Calculated properties

Task: estimate the r2SCAN meta-GGA result for Cs2PbSnBrCl5 in I4mm.
Answer: mass density 3.882 g/cc, average nearest-neighbour interatomic distance 3.023 angstrom, lattice parameter along the a axis 7.939 angstrom, unit-cell edge length c 11.52 angstrom, average bond length from Br to its 2 closest atoms 2.945 angstrom and average bond length from Cl to its 2 closest atoms 2.810 angstrom

Task: estimate the r2SCAN+D4 result for P substituting for Se (site 1 of 3) in InGa3Se3S in P3m1 (1 in 12) (remark: doubtful: the moment doesn't fit the electron count, so bands are partly filled on this k-mesh).
Answer: net spin magnetization integrated over the cell 0.556 μB and largest atomic spin magnetic moment 0.085 μB

Q: What does vdW-DF-cx give for a free-standing 2D crystal of 3R-GaSe (3 layers)?
A: The ionisation energy is 5.26 eV.
As measured, GaSe (phase not stated) has an ionisation energy of 5.4 eV.

Q: What does HSE06+D3(BJ) give for the (0001) facet of In2S3 in R-3c (5.9 Å film)?
A: The electron affinity (EA) is 4.13 eV.

Task: estimate the DFT-LDA result for a free-standing 2D crystal of MoSSe in P3m1 (1 layer).
Answer: calculated bandgap 1.56 eV
Experimentally, MoSSe (P3m1) has an optical gap of 1.68 eV (film, 1 layer, photoluminescence).

Q: What does HSEsol give for the (001) facet of rutile TiO2 in P42/mnm (8.9 Å film)?
A: The calculated bandgap is 3.98 eV.
In the lab, bulk TiO2 (rutile, P42/mnm) shows a band gap of 3.02 eV.

Task: estimate the DFT (PBE) result for the (110) surface of delta-TiH2 in Fm-3m (7.8 Å film).
Answer: workfunction 3.17 eV

Task: estimate the DFT (PBE) result for a (110) film of InSb (about 9 Å thick, with As for the outermost Sb).
Answer: electron affinity (EA) 3.98 eV

Q: What does PBE+D3(BJ) give for a free-standing 2D crystal of Sn2GeSe6 in R-3 (2 layers)?
A: The electron affinity (EA) is 5.44 eV.

Task: estimate the DFT (PBEsol) result for the (101) surface of θ-Al2Cu in I4/mcm (3.7 Å film).
Answer: average nearest-neighbour interatomic distance 2.467 angstrom, slab thickness between the outermost nuclei 2.327 angstrom and minimum interatomic distance 2.447 angstrom

Task: estimate the DFT-LDA result for Sc2SeTe2 in R-3m.
Answer: DOS near E_F (about ±0.2 eV) 0.142 states/eV per atom

Task: estimate the revPBE+D3(BJ) result for InGa3P3As in Amm2 (remark: doubtful: it includes the strain energy of another functional's geometry).
Answer: mixing energy relative to In4P3As and Ga4P3As in the Amm2 structure 33.12 meV atom⁻¹

Q: What does DFT (PBEsol) give for the (100) facet of HfTi3 in Imm2 (6.0 Å film)?
A: The workfunction is 3.25 eV.

Q: What does PBE+U give for the (100) facet of TiVO4 in Pmn21 (3.7 Å film) (remark: doubtful: the result may owe much to the strain of another method's geometry)?
A: The calculated bandgap is 0.84 eV.

Task: estimate the r2SCAN meta-GGA result for Cd4SO3 in Pm-3m.
Answer: VRH shear modulus G 48.44 GPa, isotropic Young's modulus in the Voigt–Reuss–Hill (VRH) scheme 128.3 GPa, ν_VRH 0.324, longitudinal wave speed c_L in a polycrystal 5.016 km s⁻¹, transverse sound velocity v_t of the polycrystalline aggregate 2.560 km s⁻¹ and Debye temperature from elastic wave velocities 347.2 K

Task: estimate the r2SCAN meta-GGA result for the (11-20) facet of ZnGeO3 ilmenite (7.5 Å film).
Answer: electron affinity (EA) 4.97 eV

Q: What does DFT-LDA give for the (001) surface of AgAl3 in C2/m (4.8 Å film)?
A: The workfunction is 4.42 eV.

Task: estimate the HSE06 hybrid DFT result for substitutional gallium on the germanium site in SrTiGeO5 in P21/c (1 in 4).
Answer: calculated largest energy gap near the Fermi level 3.445 eV, calculated HOMO-LUMO gap 0.533 eV, net spin magnetization integrated over the cell 1 μB and largest atomic spin magnetic moment 0.560 μB

Q: What does DFT (PBE) give for the (001) surface of rock-salt PbS in Fm-3m (14.6 Å film)?
A: The calculated bandgap is 0.67 eV.
Experiment gives bulk PbS (cubic, Fm-3m) a band gap of 0.41 eV (298 K).

Q: What does DFT-LDA give for the (100) surface of Ga2Al3As5 in Imm2 (8.1 Å film)?
A: The ionisation energy is 5.41 eV.

Q: What does SCAN give for TiGaSb in Fdd2?
A: The DOS near E_F (about ±0.2 eV) is 0.356 states/eV per atom.

Task: estimate the PBE0@PBE result for In2SeS in R3m.
Answer: calculated largest energy gap near the Fermi level 1.780 eV and calculated HOMO-LUMO gap 1.780 eV

Q: What does r2SCAN meta-GGA give for a free-standing 2D crystal of Ga2SeS in P3m1 (1 layer) (remark: doubtful: it includes the strain energy of another functional's geometry)?
A: The E_f is -0.71 eV/atom.

Task: estimate the PET-OMAD-S (machine-learned potential) result for ZnSiN2 in R3m.
Answer: E_f -0.63 eV/atom

Q: What does r2SCAN meta-GGA give for a neutral Sb vacancy in ThSbTe in P4/nmm (24-atom cell)?
A: The average outward relaxation of the first-neighbor shell around the defect is -0.091 angstrom and the maximum atomic displacement in the host lattice is 0.223 angstrom.

Q: What does DFT (PBE) give for the (010) facet of Ag2CuSn in P21/m (4.5 Å film)?
A: The calculated bandgap is 0.00 eV.

Q: What does DFT (PBEsol) give for GaBAl6P8 in P1 (remark: doubtful)?
A: The CBM effective mass is 0.44 m₀.

Q: What does PBE+D3(BJ) give for Sn3S2Se4 in C2/m?
A: The volume per atom is 24.6 Å³/atom.

Task: estimate the rVV10 result for neutral antisite zirconium on the titanium sublattice in Zr3TiN4 in Pm-3m (32-atom cell).
Answer: DOS near E_F (about ±0.4 eV) 0.369 states/eV per atom

Q: What does DFT (PBE) give for Ag2As2S3TeSe2 in Cm (remark: doubtful: the cell and its end members may not have kept one structure)?
A: The mixing energy relative to Ag2As2S3Te3 and Ag2As2S3Se3 in the Cm structure is 0.779 meV atom⁻¹.

Task: estimate the DFT (PBE) result for the (001) facet of rock-salt ZrN (9.2 Å film).
Answer: DOS near E_F (about ±0.2 eV) 0.448 states/eV per atom

Q: What does DFT (PBE) give for AlGa3P4 in P-43m?
A: The VRH shear modulus G is 48.08 GPa, the isotropic Young's modulus in the Voigt–Reuss–Hill (VRH) scheme is 119.8 GPa, the c11 is 125.9 GPa, the c12 is 55.06 GPa and the c44 is 59.01 GPa.